Computed values

formula, symmetry, method, average volume per atom [Å³/atom], experiment
orthorhombic IrBa3O5, "Immm, orthorhombic", DFT (r2SCAN), 17, -
orthorhombic Al4GaSb5, "Imm2, orthorhombic", hybrid DFT (HSE06), 29, -
LuMoSi, Pnma, DFT (r2SCAN), 18, -
tetragonal Ba2S3, "I41md, tetragonal", HSEsol, 28, -
calcium ferrite-type CaAl2O4, Pnma, DFT (r2SCAN), 9, CaAl2O4 (P21/c): volume = 12.73 Å³/atom (diffraction)
ScMn4Ga4Al4, I4/mmm, DFT (r2SCAN), 15, -
Ag2InAlSe4, I-4, r2SCAN+rVV10, 26, -
Fe5GaAl2, P4/mmm, DFT (r2SCAN), 13, -
orthorhombic Fe5Cu2Li5O12, "Imm2, orthorhombic", r2SCAN+U+rVV10, 9, -
TiV2Mo3B4, Amm2, DFT (r2SCAN), 11, -
monoclinic LuLi3I6, "C2, monoclinic", DFT (r2SCAN), 34, -
famatinite (Cu3SbS4), -, DFT (r2SCAN), 19, volume = 19.49 Å³/atom (diffraction)
tetragonal BiBa2O4, "I4/mmm, tetragonal", DFT (r2SCAN), 18, -
orthorhombic VTiO4, "C2221, orthorhombic", PBE0, 11, -
monoclinic Ta4Bi5NaO18, "Cm, monoclinic", DFT (r2SCAN), 14, -
hexagonal CoCrGe, "P63/mmc, hexagonal", DFT (r2SCAN), 12, "volume = 12.43 Å³/atom (300 K, diffraction)"